Compound	Symmetry	System	experiment	Method	Volume [Å³ per atom]
tetragonal GaBiBa4Sb2O12	P4/m	-	-	r2SCAN+rVV10	14
RuRh3Be16Al4	R3m	-	-	DFT (r2SCAN)	9
monoclinic Hf3RbCs2Ge3SbO16	Cc	-	-	r2SCANh	21
monoclinic PF3	Pc	no spin	-	r2SCAN+rVV10	16
cubic GaRhCoMn	F-43m	-	-	DFT (r2SCAN)	13
monoclinic Mg3TeSe2	Cc	-	-	r2SCAN+rVV10	28
rhombohedral GaZnAsS	R3m	-	-	DFT (r2SCAN)	21
cubic FeF2	Pa-3	-	FeF2 (P42/mnm): volume = 12.16 Å³/atom (diffraction)	DFT (r2SCAN)	11
α-NbBiO4	-	-	volume = 13.83 Å³/atom (diffraction)	r2SCANh	14
tetragonal ReWTa2	P4/nmm	-	-	DFT (r2SCAN)	16
Ga4SnO7	Pmn21	-	-	hybrid DFT (HSE06)	15
orthorhombic ZnCdBaSb2	Pnma	-	-	HSE06+D3	28